| Formula | Space group | Case | Theory | Remark | Result | experiment |
|---|---|---|---|---|---|---|
| As2BaMn2 | I4/mmm, tetragonal | spin-restricted | PBEsol | - | calculated energy gap 0.00 eV | As2BaMn2 (I4/mmm): band gap = 0.86 eV (single crystal, infrared transmission) |
| Mg2CdZnS4 | I-42m | - | PET-MAD-S 1.6 (machine-learned potential) | - | polycrystalline shear modulus in the Voigt-Reuss-Hill approximation 22.33 GPa; Hill Young's modulus EH 59.97 GPa; second-order elastic constant C11 81.38 GPa; second-order elastic constant C12 55.41 GPa; second-order elastic constant C13 55.03 GPa; second-order elastic constant C33 77.81 GPa | - |
| B2CoNi3 | Fmm2, orthorhombic | +1.5% (001) biaxial strain | r²SCAN | - | net spin moment 0.26 Bohr magnetons per atom | - |
| BaCl2 | P-62m | - | r²SCAN | - | polycrystalline shear modulus in the Voigt-Reuss-Hill approximation 15.85 GPa; Hill Young's modulus EH 41.58 GPa; second-order elastic constant C11 58.87 GPa; second-order elastic constant C12 30.65 GPa; second-order elastic constant C13 25.08 GPa | - |
| AuCl6Cs2Na | I4/mmm, tetragonal | -1.2% (110) biaxial strain | PBEsol | doubtful | hole conductivity effective mass (directional harmonic mean) 2.134 m₀ | - |
| SeSn2Te | Cm, monoclinic | keeping the Ge2SeTe lattice | r²SCAN | - | average DOS within approximately ±0.4 eV of the Fermi level 0.178 states/eV per atom | - |
| OTi | P-62m, hexagonal | - | PBE | doubtful | average DOS within approximately ±0.2 eV of the Fermi level 0.146 states/eV per atom | - |
| Al2O6SrZr | I-42m, tetragonal | - | GW (G0W0 from PBE) | - | calculated energy gap 4.48 eV | - |
| HfSi4TiZr2 | Pm, monoclinic | - | PET-OMAD-S (machine-learned potential) | - | average volume per atom 16.5 Å^3/atom | - |
| Hf2S6Zr | P-3m1, trigonal | - | GW (G0W0 from PBEsol) | - | calculated minimum direct energy gap 2.439 eV | - |
| GeSnV6 | Pm-3, cubic | +1.5% (001) biaxial strain | PBE | - | ρ 7.047 g/cc; ⟨dNN⟩ 2.422 Å; shortest V–neighbor distance in the first coordination shell 2.289 Å; longest V bond length in the first coordination shell 3.027 Å; ε⊥ (normal to the (001) plane) -1.402 % | - |
| Ba2RuNbO6 | P4/mmm | +1% uniaxial strain along [110] | PBEsol | - | net spin moment 0.10 Bohr magnetons per atom | - |
| Co2Fe3Ni | Cmmm, orthorhombic | uniaxial [100] strain of -3% | PBEsol | - | average DOS within approximately ±0.2 eV of the Fermi level 0.966 states/eV per atom; spin polarization near the Fermi level -61.57 %; largest local magnetic moment (spin contribution) 2.620 μB; strain-induced change in total energy 3.241 meV per atom; uniaxial normal stress (compression negative) -2.461 GPa | - |
| MoP4Ta2W | Pm, monoclinic | - | PET-OMat-S (machine-learned potential) | - | polycrystalline shear modulus in the Voigt-Reuss-Hill approximation 88.97 GPa; Hill Young's modulus EH 228.5 GPa; Poisson's ratio (Voigt–Reuss–Hill average) 0.284; longitudinal wave velocity of the polycrystalline aggregate 5.357 km/s; S-wave velocity of the polycrystalline material 2.942 km/s; θD^el 392.0 K | - |
| CdSb | Pbca, orthorhombic | +1% (001) biaxial strain | PET-OMAD-S (machine-learned potential) | - | average volume per atom 28.6 Å^3/atom | unstrained CdSb (Pbca): volume = 28.46 Å³/atom (diffraction) |
| In2PSb | P-4m2, tetragonal | - | SevenNet-0 (machine-learned potential) | - | polycrystalline shear modulus in the Voigt-Reuss-Hill approximation 12.74 GPa; Hill Young's modulus EH 34.67 GPa; second-order elastic constant C11 58.81 GPa; second-order elastic constant C12 29.51 GPa; second-order elastic constant C13 34.37 GPa; second-order elastic constant C33 58.92 GPa | - |